First-principles data

1. tetragonal AlInP$_{2}$ (100) [zincblende (110)]/cubic ThO$_{2}$ (110) interface: r²SCAN+rVV10 work of separation 1.88 J/m², shortest distance across 1.80 Å, interface dipole 3.33 eV
2. I4/mmm Ba2ZrS4(001) on F-43m BeS(100): r²SCAN+rVV10 work of separation 1.33 J/m², shortest distance across 2.01 Å, interface dipole -2.25 eV
3. 3C-Ag (100)/tetragonal SrTiN$_{2}$ (001) interface: r²SCAN+rVV10 (remark: this method failed a lab check: work of separation) work of separation 0.834 J/m²
4. Mo1 W7 (Im-3m): r²SCAN bulk modulus 314 GPa
5. Rh on AlAs(001): r²SCAN interface energy -0.111 J/m²
6. Ge8 Ni1 Y4 (Pmm2): r²SCAN (remark: the crystal is unstable) energy given off on taking up solid Al 0.56 eV per Al atom
7. hexagonal SrTa$_{4}$O$_{11}$ (10-12)/cubic GeTe (110) interface: r²SCAN+rVV10 work of separation 1.10 J/m², shortest distance across 1.87 Å, interface dipole -0.825 eV
8. 4H-SiC with an amorphous Hf$_{0.8}$Zr$_{0.2}$O$_{1.22}$N$_{0.52}$ overlayer: r²SCAN with hybrid band edges (remark: a learned potential made the glass) hole barrier 1.17 eV
9. 1L-phosphorene in contact with Ga (010): r²SCAN+rVV10 (remark: the sheet didn't stay whole) unrelaxed work of separation 1.21 J/m², spacing 2.41 Å, work function of the contact 4.88 eV, change of vacuum level on adding the sheet -0.0391 eV
10. hexagonal C (0001) on top of cubic Ca$_{3}$SnO (110): r²SCAN+rVV10 with HSE06 band edges (remark: this method failed a lab check: a barrier's change between two metals on one substrate) electron barrier 0.715 eV, hole barrier -0.474 eV
11. Ge1 Sc5 Te4 (I4/m): r²SCAN+rVV10 theoretical band gap 0.00 eV
12. cubic ZrRh$_{3}$ (111)/tetragonal CoPt (101) interface, fit 2: r²SCAN+rVV10 work of separation 4.66 J/m², shortest distance across 2.61 Å, contact potential -0.478 eV
13. Ba1 Ge2 Mg3 (C2/m): r²SCAN density 4.01 g/cm³, energy above competing phases 48 meV/atom, cohesive energy 2.95 eV/atom, states at Fermi level 0.32 per eV per atom
14. scheelite hafnium germanate: r²SCAN bulk modulus 238 GPa; vs lab value: bulk modulus 242 GPa (high-pressure angle-dispersive powder X-ray diffraction)
15. tetragonal YPO$_{4}$ (100)/hexagonal MoTe$_{2}$ (0001) interface: r²SCAN+rVV10 work of separation 0.397 J/m², shortest distance across 3.15 Å, interface dipole 0.236 eV
16. rhombohedral CuGaO$_{2}$ (01-12)/monoclinic Ga$_{2}$O$_{3}$ (100) interface, fit 2: r²SCAN+rVV10 work of separation 1.41 J/m², shortest distance across 1.92 Å, interface dipole 0.336 eV
17. R-3 CaSnO3(10-14) on F-43m BP(110): r²SCAN+rVV10 with HSE06 band edges valence offset (film less substrate) -3.28 eV, conduction offset (film less substrate) -0.426 eV
18. monoclinic ScTaO$_{4}$ (010)/rhombohedral AlF$_{3}$ (01-12) interface: r²SCAN+rVV10 work of separation 1.05 J/m², shortest distance across 2.00 Å, interface dipole -3.28 eV
19. cubic Ge (100)/rhombohedral NaInS$_{2}$ (10-14) interface: r²SCAN+rVV10 work of separation 0.700 J/m², shortest distance across 2.48 Å, interface dipole 1.05 eV
20. antifluorite Na$_{2}$Te (110)/cubic Ge (111) interface, fit 3: r²SCAN+rVV10 work of separation 0.910 J/m², shortest distance across 2.70 Å, interface dipole -1.51 eV
21. 4H-SiC with an amorphous Hf$_{2}$La$_{2}$O$_{7}$ overlayer: r²SCAN (remark: a learned potential made the glass) insulator density 7.39 g/cm³, insulator's optical permittivity 4.08
22. interface of CaSnO$_{3}$ with Ba$_{0.5}$Sr$_{0.5}$TiO$_{3}$, strained to Ba$_{0.5}$Sr$_{0.5}$TiO$_{3}$ (001): a dielectric-dependent hybrid + spin-orbit coupling hole barrier from the first layer into the second -1.07 eV, theoretical first layer's gap 5.01 eV, theoretical second layer's gap 3.29 eV
23. AlZr/amorphous HfSiO$_{4}$: r²SCAN (remark: a learned potential made the glass) work function of the parted electrode 3.50 eV, unrelaxed work of separation 1.92 J/m²
24. tetragonal Ba$_{4}$Sb$_{2}$O (001)/orthorhombic Na$_{2}$PtO$_{2}$ (011) interface: r²SCAN+rVV10 work of separation 0.905 J/m², shortest distance across 2.70 Å, interface dipole 2.19 eV